RPBE run on Sr₅Sm₂O₈ [P3̄m1, trigonal], compare: mixture (remark: 4f levels left out) finished: RPBE band gap = 3.64 eV
RPBE run on rhombohedral KAsF₆ [R3̄, rhombohedral], compare: mixture finished: RPBE band gap = 5.00 eV
RPBE run on tetragonal Pt₂Si, compare: elements finished: RPBE band gap = 0.00 eV
RPBE run on BaGdThAs3 [P3m1], compare: mixture finished: RPBE band gap = 0.28 eV
RPBE run on LaCuBi2 [P4/nmm], compare: mixture finished: RPBE band gap = 0.00 eV
RPBE run on Li₃DyS₃ [P3̄1m, trigonal], compare: mixture (remark: 4f levels left out) finished: RPBE band gap = 2.91 eV
RPBE run on cubic Laves phase CaNi₂, compare: unasked finished: RPBE band gap = 0.00 eV [observed: band gap = 0 eV (a metal, no gap)]
RPBE run on CsCuF₃ [Pbcn, orthorhombic], compare: structure finished: RPBE band gap = 1.19 eV
RPBE run on L12 ScPt3 [Pm-3m], compare: mixture finished: RPBE band gap = 0.00 eV
RPBE run on MoCoB [Pnma, orthorhombic], compare: mixture finished: RPBE band gap = 0.00 eV
RPBE run on HfMoO4(TeO3) [P3m1], compare: mixture finished: RPBE band gap = 3.70 eV
RPBE run on NaCl-type ScAs, compare: elements finished: RPBE band gap = 0.00 eV [observed: band gap = 0 eV (metallic, no gap)]